DFT results

HSE06 hybrid DFT predicts that potassium chlorate phase II has a calculated minimum direct band gap of 6.75 eV and a calculated energy gap including spin-orbit interaction of 6.74 eV. As measured, KClO3 (P21/m) has a band gap of 8.0 eV (reflection and photoemission yield spectra).